Calculated properties

Within DFT-PBEsol, Cd substituting for Al in GaAlO3 (space group P-1) (1 in 6) is found to have a ΔE_sub of 7.27 eV. Within DFT-PBEsol, RbTiPBr2 (space group P-6m2) is found to have an a of 4.176 Å and a lattice parameter c of 9.559 Å. the (110) ZrTaC₂ surface (space group P4/mmm) (d_slab = 6.9 Å) was studied in DFT-PBEsol, where its DOS within ~0.2 eV of EF equals 0.281 states/eV per atom. A neutral native oxygen interstitial in stishovite (SiO₂) (space group P4₂/mnm) (Si-rich environment, 24 atoms per supercell) was studied in DFT-PBE (remark: doubtful: it includes the strain energy of another functional's geometry), where its defect formation enthalpy ΔHf equals 9.75 eV. the (001) TiO₂ surface (space group Pnma) (d_slab = 18.0 Å) was studied in DFT-r2SCAN, where its γ_surf equals 0.85 J/m2. As measured, TiO2 (rutile, P42/mnm) has a mean surface energy of 2.2 J/m² (surface enthalpy). Within r²SCAN+rVV10, the (101) SrNi₂Ge₂ surface (space group I4/mmm) (d_slab = 3.8 Å) is found to have a DOS within ~0.2 eV of EF of 0.352 states/eV per atom. Within r²SCAN+D3(BJ), a (101) film of Bi2O2Te (about 8 Å thick (on the ordered crystal's own axes), with Sb for the outermost Bi) is found to have an electron affinity (EA) of 3.75 eV. A free-standing 2D crystal of O1-CoO₂ (space group P3̄m1) (1-layer-thick film) was studied in DFT (LDA), where its magnetic moment equals 0.33 μB per atom. the (0001) B₆P surface (space group R3̄m) (d_slab = 7.9 Å) was studied in r²SCAN+D3(BJ) (remark: doubtful: it includes the strain energy of another functional's geometry), where its γ_surf equals 3.21 J/m2. 4H-BaMnO₃ was studied in SevenNet-l3i5 (machine-learned potential) (remark: not the ground state), where its average volume per atom equals 13.5 Å³ per atom. Experimentally, BaMnO3 (R-3m) has a volume of 12.93 Å³/atom (diffraction). The (110) surface of TiGeSi (space group Fdd2) (6.4 Å film) was studied in PET-OMAD-S (machine-learned potential), where its γ_surf equals 1.79 J/m2. A (100) film of InBi (about 7 Å thick, with P for the outermost Bi) was studied in DFT-PBE, where its electron affinity (EA) equals 4.35 eV. the (110) HfZrN₂ surface (space group P4/mmm) (d_slab = 9.1 Å) was studied in DFT-PBE, where its mean nearest-neighbour distance equals 2.219 Å, its slab thickness between the outermost nuclei equals 7.013 Å and its minimum atomic pair distance r_min equals 2.139 Å. Within PBE+D3, a neutral C vacancy (site 4 of 6) in GeSi5C6 (space group P3m1) (48-atom cell, from the pure elements) (remark: doubtful: it includes the strain energy of another functional's geometry) is found to have a defect formation enthalpy ΔHf of 4.18 eV. Within DFT-PBEsol, the (100) beta-Ga₂O₃ surface (d_slab = 17.9 Å) is found to have an electron affinity (EA) of 4.86 eV. Experimentally, it has an electron affinity of 4 eV (single crystal, (100) face, photoemission spectroscopy). Within DFT-PBEsol, a neutral chlorine vacancy defect in BiSeCl (space group Pnma) (24-atom cell, chemical potentials of the pure elements) is found to have a defect formation enthalpy ΔHf of 2.46 eV.